First-principles data

According to PBEsol, W (Im-3m) has a mean atomic volume of 15.7 Å³/atom. Measurements on it find a volume of 15.85 Å³/atom (diffraction).

At the HSE06@PBE level, InKSe<sub>2</sub> (I-42d, No. 122) (under biaxial strain of -1% in the (001) plane) shows a calculated band-gap energy of 2.20 eV. Experiment gives InKSe2 (C2/c) an optical gap of 2.71 eV (at an unstated temperature, from a Tauc plot of absorption, on a film).

According to PBEsol, VTiZrN (P-6m2, No. 187) (under biaxial strain of -3% in the (0001) plane) has an electronic density of states near the Fermi level (within about 0.2 eV) of 1.063 states/eV per atom, a strain energy per atom of 29.51 meV per atom and a mean in-plane stress σ<sub>∥</sub> (positive = tensile) of -11.70 GPa.

At the PBEsol level, ZnHgSTe (P3m1, No. 156) shows a K<sub>0</sub> of 50 GPa.